Calculations on a sheet of InBiSTe2 with PW91 (remark: doubtful) yield an electron affinity of 5.4 eV.
With PBEsol, we obtain for CdMnTe2 (Cm) (uniaxial strain ε = +2.4% along [010]) a largest spin moment on one atom of 4.121 μB, an energy relative to the unstrained cell of 2.082 meV/atom and a uniaxial stress, positive in tension of 0.891 GPa.
Calculations on germanium monotelluride (F-43m) with LDA yield a volume of 36 Å³/atom. Measurements on GeTe (Fm-3m) find a volume of 27.16 Å³/atom (diffraction).
With PET-OMat-S (machine-learned potential), we obtain for Zr2NbWC4 (C2/m) a lowest optical phonon at the zone centre (negative if imaginary) of 95.77 cm⁻¹.
Calculations on TaNbN2 (C2/m) (+1.5% biaxial strain in the (001) plane) with PBE yield a density of states within about 0.2 eV of the Fermi level of 0.193 states/eV per atom, an energy relative to the unstrained cell of 9.529 meV/atom and a mean in-plane stress, positive in tension of 9.145 GPa.
Calculations on W4S3Se4Te (Cm) with r²SCAN+rVV10 yield a hole mass (harmonic mean over directions) of 0.854 m_e.
Calculations on Sb2AsPO10 (C2) (+1.5% uniaxial strain along [001]) with PBE yield a volume of 14 Å³/atom.
With PBEsol, we obtain for ordered Mg0.25Zn0.75O (P3m1) (-3.6% (0001) biaxial strain) a volume of 11 Å³/atom.